Computed values

## CdAuP in No. 194
SCAN results
mean atomic volume: 19.5 A^3/atom

## weberite-type Ag₂Te₂O₇, -1.5% biaxial strain in the (001) plane
DFT-PBEsol results
mean atomic volume: 12.7 A^3/atom

## Ni₃AlZn₂Ga in No. 12
PET-OMAD-S (machine-learned potential) results
mean atomic volume: 12.9 A^3/atom

## arsenopyrite-type rhodium diantimonide
DFT-PBEsol results
mean atomic volume: 21.6 A^3/atom
experiment: volume 21.58 Å³/atom (diffraction)

## Mn₄P₃ in No. 12, at 9 GPa
DFT-PBEsol results
mean atomic volume: 10.8 A^3/atom

## Li2CaGeSe4 in I-42m
mBEEF results
remark: doubtful: it relaxed to a cell whose proportions differ from the given one's by over 8%
mean atomic volume: 23.3 A^3/atom

## PtCuPTe₂ in No. 36
r2SCAN-L results
mean atomic volume: 21.9 A^3/atom

## γ-Nb4N3 in I4/mmm, +1.5% uniaxial strain along [110]
DFT (r2SCAN) results
mean atomic volume: 12.0 A^3/atom

## Nb₂CN in No. 164, +1.5% biaxial strain in the (10-10) plane
PET-OMat-S (machine-learned potential) results
mean atomic volume: 11.4 A^3/atom

## BaNb₂O₆ (barium metaniobate) in No. 51, -1.6% biaxial strain in the (010) plane
PET-MAD-S 1.6+D3(BJ) (machine-learned potential) results
mean atomic volume: 13.5 A^3/atom
experiment: unstrained BaNb2O6 (P21/c): volume 13.86 Å³/atom (diffraction)

## SnGe2SiO8 in Cmmm, +1.6% uniaxial strain along [010]
rigid-ion Morse (force field) results
mean atomic volume: 9.8 A^3/atom

## nevskite (bismuth monoselenide) in No. 164
DFT (LDA) results
mean atomic volume: 28.3 A^3/atom
experiment: BiSe (Fm-3m): volume 26.87 Å³/atom (diffraction)